Calculated properties

NbS$_{2}$ in R$\bar{3}$m, sheet, 2 layers thick; DFT (LDA); cleavage energy 0.26 J/m2
3R-MoS$_{2}$ in R3m, neutral missing sulfur atom (site 2 of 2), biaxially strained by +1.5% in the (0001) plane, cell of 36 atoms; PW91; theoretical widest gap near the Fermi level 0.312 eV; theoretical gap between filled and empty levels 0.188 eV
anhydrite (CaSO4) in Cmcm, Y substituting for Ca, 1 in 8; DFT (r2SCAN); lattice constant a 7.021 Å; lattice constant b 6.206 Å; lattice constant c 7.037 Å; mean distance from the doped site to its 8 nearest neighbours 2.486 Å; change in volume per atom 0.623 %
FePd$_{2}$Co$_{3}$Ni$_{3}$ in P31m; DFT (PBEsol); volume 11.6 Å³/atom
ordered Ge$_{0.25}$Si$_{0.75}$(010) surface in Pmc2$_{1}$, hydrogen-terminated film, 6.7 Å thick; DFT (LDA); ionization energy 4.70 eV
CoI$_{2}$ in P$\bar{3}$m1; DFT (LDA); net moment 0.34 μB/atom
GeBiSbSe$_{4}$ in R3m, neutral selenium interstitial, 28-atom simulation cell, with respect to the elemental phases; rev-vdW-DF2; defect formation energy 1.46 eV
P, antimony substitutional in a sheet, +0.8% in-plane biaxial strain, 6.25% Sb doping; DFT (r2SCAN) (remark: doubtful); electron affinity 3.99 eV
ordered PbGe$_{3}$S$_{1.5}$Se$_{2.5}$, sheet; DFT (LDA); ionization energy 4.73 eV
CdGeO$_{3}$ in R$\bar{3}$c, silicon replacing germanium, substituted fraction x = 1/8; PET-OMat-S (machine-learned potential); substitution energy -2.43 eV
V2AlC MAX phase in P63/mmc, neutral Al-on-V antisite, 32-atom cell; DFT (PBE); density of states within about 0.4 eV of the Fermi level 0.521 states/eV per atom
InAlO$_{3}$ in R3c; DFT (PBEsol); density 6.171 g/cm³; mean distance to the nearest neighbour 1.935 Å; lattice constant a 5.151 Å; lattice constant c 13.34 Å; mean distance from In to its 6 nearest neighbours 2.195 Å
PbSnSSe in Pmm2, neutral missing lead atom, 32-atom simulation cell, with respect to the elemental phases; DFT (r2SCAN) (remark: doubtful); defect formation energy 1.54 eV
ordered BiBr$_{0.5}$I$_{1.5}$Cl, sheet; MS2 (remark: doubtful); ionization energy 6.98 eV
BeSnP$_{2}$, (110) film, roughly 10 angstroms thick, using the ordered phase's crystallographic axes, outermost phosphorus atoms replaced by arsenic; DFT (r2SCAN); theoretical band gap 0.57 eV
MgZnSe2 in P4/mmm; DFT (PBEsol); density of states within about 0.4 eV of the Fermi level 0.122 states/eV per atom
beta-Si3N4 in P63/m, neutral Si vacancy, 28-atom cell; DFT (PBEsol) (remark: doubtful: the moment doesn't fit the electron count, so bands are partly filled on this k-mesh); net spin moment of the cell 3.788 μB; largest spin moment on one atom 0.648 μB
MgGeN$_{2}$ in P3m1, neutral missing nitrogen atom (next to 3 Ge and 1 Mg), 36-atom simulation cell, with respect to the elemental phases; MACE-MPA-0 (machine-learned potential); defect formation energy 1.72 eV
GeCSi$_{2}$O$_{8}$ in P3; hybrid DFT (HSE06); theoretical band gap 6.05 eV
Si in Cmcm; PET-OMat-S (machine-learned potential); volume 20.4 Å³/atom; vs expt.: Si (Fd-3m): volume = 20.02 Å³/atom (300 K, diffraction)
ordered Ge$_{0.1}$Si$_{0.9}$ in R3m, phosphorus replacing silicon (site 4 of 9), substituted fraction x = 1/27; DFT (PBE); substitution energy 0.35 eV
In$_{2}$BAs$_{3}$ in P3m1; PET-MAD-S 1.6 (machine-learned potential); volume 23.3 Å³/atom
zinc-blende ScN; DFT (PBEsol); highest zone-centre vibration of the computed cell 610.8 cm⁻¹
Pd$_{2}$In$_{3}$ in P$\bar{3}$m1, tin replacing indium (11-fold site), substituted fraction x = 1/18; DFT (PBE); lattice constant a 4.626 Å; lattice constant c 5.605 Å; mean distance from the doped site to its 11 nearest neighbours 3.069 Å; change in volume per atom 0.399 %